{"formula": "Fr3Na2AgSbP", "sg": "R3m", "xc": "hybrid DFT (HSE06)", "calculated smallest direct gap [eV]": 1.421}
{"formula": "2H-molybdenum ditelluride", "sg": "P6_3/mmc", "case": "+1.5% shear strain between [11-20] and [0001]", "xc": "LDA (VWN)", "calculated smallest direct gap [eV]": 0.996, "measured": "MoTe2 (P63/mmc): smallest direct gap 1.06 eV (roughly, as the A exciton's energy, at an unstated temperature, by spectroscopic ellipsometry, on exfoliated multilayer flakes)"}
{"formula": "C16H4Cl4P4", "sg": "P-1", "xc": "HSE06+D3(BJ)", "calculated smallest direct gap [eV]": 1.875, "hole mass (harmonic mean over directions) [m_e]": 2.058}
{"formula": "NaLiScSbS4", "sg": "P2/m", "xc": "hybrid DFT (HSE06)", "calculated smallest direct gap [eV]": 2.341}
{"formula": "CdGeAl2O5", "sg": "P3m1", "xc": "hybrid DFT (HSE06)", "calculated smallest direct gap [eV]": 2.996}
{"formula": "C16H8N2", "sg": "P-1", "xc": "DD-r2SCANH", "calculated smallest direct gap [eV]": 3.087}
{"formula": "tin diselenide", "sg": "R-3m", "case": "+3% uniaxial strain along [11-20]", "xc": "HSE06+D3", "calculated smallest direct gap [eV]": 1.268, "energy relative to the unstrained cell [meV/atom]": 6.693, "uniaxial stress, positive in tension [GPa]": 2.558, "measured": "unstrained SnSe2 (CdI2 type, P-3m1): smallest direct gap 1.62 eV (single crystal, 300 K, forbidden direct transitions, optical absorption edge)"}
{"formula": "Cu3N", "sg": "Pm-3m", "case": "+5.4% shear strain between [001] and [110]", "xc": "DFT (r2SCAN)", "remark": "doubtful: the gap is so narrow that the bands may be crossed or inverted", "calculated smallest direct gap [eV]": 0.500, "measured": "Cu3N (Pm-3m): smallest direct gap 1.77 eV (direct Tauc gap, N-rich film sputtered in N2+Ar at 3.5 Pa, surface oxidised, transmission)"}
{"formula": "Mg3Sn3Se2Te4", "sg": "C2/m", "xc": "hybrid DFT (HSE06)", "calculated smallest direct gap [eV]": 0.807}
{"formula": "Cd4Se3Te", "sg": "Cm", "xc": "HSE06@PBE", "calculated smallest direct gap [eV]": 1.097}
{"formula": "Bi3SbTe3", "sg": "P2_1/m", "xc": "hybrid DFT (HSE06)", "calculated smallest direct gap [eV]": 0.884}
{"formula": "C14H8ClNO2", "sg": "P212121", "case": "at 3 GPa", "xc": "DSH", "calculated smallest direct gap [eV]": 3.603}
{"formula": "LaSn2BiO6", "sg": "R-3", "case": "+1% uniaxial strain along [11-20]", "xc": "LAK", "calculated smallest direct gap [eV]": 1.760}
{"formula": "GeBi2Sb2Se7", "sg": "P-3m1", "xc": "hybrid DFT (HSE06)", "calculated smallest direct gap [eV]": 0.587, "hole mass (harmonic mean over directions) [m_e]": 0.246}
{"formula": "B-tantalum pentoxide", "case": "+2.25% uniaxial strain along [100], other dimensions held", "xc": "CAM-B3LYP", "calculated smallest direct gap [eV]": 7.813, "measured": "unstrained Ta2O5 (Amm2): band gap 4.0 eV (powder, diffuse reflectance)"}
{"formula": "Na2ZnGeTe4", "sg": "I-4", "case": "on the lattice of Na2ZnSnTe4", "xc": "DFT-PBEsol", "remark": "doubtful: it relaxed to a cell whose proportions differ from the given one's by over 8%", "calculated smallest direct gap [eV]": 1.163}